L12 CrPd3 (Pm-3m, No. 221) was studied in WC (remark: not the ground state), where its total magnetic moment per atom equals 0.66 μ_B/atom. NiCu7 (Fm-3m) (on the lattice of PdCu7) was studied in DFT-r2SCAN, where its total magnetic moment per atom equals 0.00 μ_B/atom. Fe7Al2 (P-3m1, No. 164) (P = 6 GPa) was studied in DFT-HSE06 (remark: doubtful: the cell isn't fully relaxed), where its total magnetic moment per atom equals 2.08 μ_B/atom. Sc2TiZn3 (Cmmm, No. 65) was studied in rev-vdW-DF2, where its total magnetic moment per atom equals 0.14 μ_B/atom. Within DFT-r2SCAN, MnFeIn2 (Fm-3m) is found to have a total magnetic moment per atom of 1.54 μ_B/atom. PdFeOTe (P4/nmm, No. 129) (P = 1.5 GPa) was studied in DFT-HSE06, where its total magnetic moment per atom equals 1.07 μ_B/atom. Within PBEsol+SOC, Mn2FePb (P4/mmm, No. 123) is found to have a total magnetic moment per atom of 2.00 μ_B/atom. Within r2SCAN+rVV10, MnFeAuC (P2/m, No. 10) is found to have a total magnetic moment per atom of 1.18 μ_B/atom. LiRuF6 (P312, No. 149) (+2.4% (0001) biaxial strain) was studied in DFT-PBEsol, where its total magnetic moment per atom equals 0.38 μ_B/atom. In the lab, YCo (amorphous) shows a saturation moment per atom of 0.3 μB (film, 4.2 K). Within r2SCAN+rVV10, YCo (Cmcm, No. 63) (lattice parameters set to YGe values) is found to have a total magnetic moment per atom of 0.37 μ_B/atom. Eu2PdCuP2 (P-6m2, No. 187) (lattice parameters set to Ca2PdCuP2 values) was studied in DFT-r2SCAN, where its total magnetic moment per atom equals 2.25 μ_B/atom. MgVO2 (C2/m, No. 12) (+2% axial strain along [100] at fixed cross-section) was studied in AM05+SOC, where its total magnetic moment per atom equals 0.00 μ_B/atom. Within DFT (LDA), MnFe2ZnN (P4/mmm) (-1% biaxial strain in the (110) plane) is found to have a total magnetic moment per atom of 0.82 μ_B/atom. Experiment gives unstrained VPt3 (Pm-3m) a saturation moment per atom of 0.025 μB (4.2 K, high-field magnetization to 150 kOe). Cu3Au-type VPt3 (-1.5% uniaxial strain parallel to [001]) was studied in WC, where its total magnetic moment per atom equals 0.32 μ_B/atom. Within LDA+U+SOC, GdIr (P63/mmc) is found to have a total magnetic moment per atom of 3.53 μ_B/atom. Within DFT-HSE06, MgMn3STe3 (C2, No. 5) is found to have a total magnetic moment per atom of 0.00 μ_B/atom. Experiment gives MnSb2O6 (P-31m) a saturation moment per atom of 0.5444 μB (powder, in a saturating field, 2.4 K, pulsed-field magnetisation up to 25 T). Within DFT-r2SCAN, MnSb2O6 (P-31m, No. 162) is found to have a total magnetic moment per atom of 0.56 μ_B/atom. Within PBEsol+SOC, FeWB4 (Immm, No. 71) is found to have a total magnetic moment per atom of 0.41 μ_B/atom. Within vdW-DF-cx, Cu2NiZrO4 (P2/m) is found to have a total magnetic moment per atom of 0.25 μ_B/atom. Within DFT (LDA), MgCeSn (I4/mmm, No. 139) (+3% (100) biaxial strain) is found to have a total magnetic moment per atom of 0.30 μ_B/atom. Measurements on unstrained Mn3Ge (D0_22, I4/mmm) find a saturation moment per atom of 0.23 μB (298 K, composition Mn3.4Ge). L12 Mn3Ge (+1.2% uniaxial strain parallel to [001]) was studied in WC, where its total magnetic moment per atom equals 1.76 μ_B/atom. V4SnTe8 (F-43m, No. 216) was studied in DFT-r2SCAN, where its total magnetic moment per atom equals 0.60 μ_B/atom. Cu2MnSiSe4 (I-42m, No. 121) was studied in M06-SX, where its total magnetic moment per atom equals 0.62 μ_B/atom. CrPdFe2Ni2 (Imm2, No. 44) was studied in DFT-r2SCAN (remark: not the ground state; doubtful: two programs disagree under PBEsol), where its total magnetic moment per atom equals 1.89 μ_B/atom.